When the (100) face of lithium oxide (Li2O) in P42/mnm (10.7 Å slab) is calculated with EV93, the theoretical energy band gap is 1.7 eV. Experiment gives bulk Li2O (Fm-3m) a band gap of 8.0 eV (single crystal).

When the (010) surface of Ti3VC2N2 in Cm (7.4 Å film) is calculated with HISS, the theoretical energy band gap is 0.0 eV.

We ran HSE03 on the (10-10) face of strontium rhodium antimonide (Sr6RhSb2) in P-62m (15.0 Å slab) and found that its theoretical energy band gap is 0.0 eV.

We ran HSE06 on the (010) face of TiMo3 intermetallic in Cmmm (4.5 Å slab) and found that its theoretical energy band gap is 0.0 eV.

We ran PBEsol on the (10-10) surface of MgYNi2Ga2 in P-3m1 (14.4 Å film) and found that its theoretical energy band gap is 0.0 eV.

When AgBiOSe in P4/nmm is calculated with HSE06, the theoretical energy band gap is 1.1 eV. As measured, AgBiOSe (P4/nmm) has a band gap of 0.96 eV (powder, optical characterization).

When the (110) face of PdAu2Sn4 intermetallic in C2/m (11.7 Å slab) is calculated with HSE06, the theoretical energy band gap is 0.0 eV.

We ran HSE06 on lanthanum oxide (LaO2) in Immm and found that its theoretical energy band gap is 4.5 eV.

When Hf5In3 in P4/mmm is calculated with HSE06, the theoretical energy band gap is 0.0 eV.

We ran HSE06 on the (001) face of gold germanide (Au12Ge) in Im-3 (11.5 Å slab) and found that its theoretical energy band gap is 0.0 eV.

When HfSc2Ru4In intermetallic in C2/m is calculated with TASK, the theoretical energy band gap is 0.0 eV.

We ran HSEsol on the (100) surface of In4AlP5 in I-4m2 (6.1 Å film) and found that its theoretical energy band gap is 1.1 eV. In the lab, Al0.2In0.8P (P63mc) shows a band gap of 1.8 eV (nanostructure, 300 K, broad cathodoluminescence peak assigned to the shell).

When the (001) face of yttrium copper sulfide (YCuS2) in P212121 (12.4 Å slab) is calculated with HSE06, the theoretical energy band gap is 2.2 eV.

We ran PBEsol on Fe2CoNiPt2 intermetallic in Amm2 and found that its theoretical energy band gap is 0.0 eV.

We ran HSE06 on the (100) surface of MgHfBi in P4/nmm (8.7 Å film) and found that its theoretical energy band gap is 0.0 eV.

When ordered MoTa1.5Nb0.5AlC3 in Pm is calculated with r2SCAN, the theoretical energy band gap is 0.0 eV.

When AgSn4 intermetallic in Ccce is calculated with vdW-DF, the theoretical energy band gap is 0.0 eV.

We ran PBEsol+D3(BJ) on CdHgSSe in P3m1 and found that its theoretical energy band gap is 0.0 eV.

We ran HSE06 on the (10-10) surface of Fe5Sn in P-3m1 (14.2 Å film) and found that its theoretical energy band gap is 0.0 eV.

We ran PBEsol on a L12 PdCu3(311) slab (4.4 Å slab) and found that its theoretical energy band gap is 0.0 eV. Experimentally, bulk PdCu3 (Fm-3m) has a band gap of 0 eV (a metal, no gap).

We ran HSE06 on an ordered In0.2Ga0.8P(11-20) slab in R3m (3.9 Å slab) and found that its theoretical energy band gap is 2.5 eV.

We ran HSE06 on the (110) face of Ca3Mg2Al intermetallic in P4/mmm (5.4 Å slab) and found that its theoretical energy band gap is 0.0 eV.

We ran PBEsol on the (10-10) face of calcium nickel indium germanide (Ca3NiIn3Ge2) in P-62m (6.3 Å slab) and found that its theoretical energy band gap is 0.0 eV.

When Hg2ZnSeTe2 in Cm is calculated with r2SCAN (remark: doubtful), the theoretical energy band gap is 0.0 eV.

We ran LDA on an atomically thin sheet of Bi2SSeI2 in Pm (2-layer) and found that its theoretical energy band gap is 1.3 eV.

We ran PBEsol on the (110) face of ZrCd intermetallic in P4/nmm (4.3 Å slab) and found that its theoretical energy band gap is 0.0 eV.

We ran HISS on the (100) face of osmium telluride (OsTe2) in Pnnm (21.1 Å slab) and found that its theoretical energy band gap is 0.0 eV.

We ran HSE06 on the (110) surface of TiAu2Al in Fm-3m (6.8 Å film) and found that its theoretical energy band gap is 0.0 eV.

When the (100) face of barium aluminum sulfide (BaAl2S4) in I422 (15.3 Å slab) is calculated with HSE06, the theoretical energy band gap is 4.5 eV. In the lab, bulk BaAl2S4 (cubic, Pa-3) shows a band gap of 4.1 eV.

We ran HSE06 on Ti6Co5Ir intermetallic in Immm and found that its theoretical energy band gap is 0.0 eV.

We ran PBEsol on BaVRuO6 in P312 (remark: not the ground state) and found that its theoretical energy band gap is 0.0 eV.

When ordered MnCl0.5I2.5 in Amm2 is calculated with vdW-DF-cx, the theoretical energy band gap is 0.0 eV.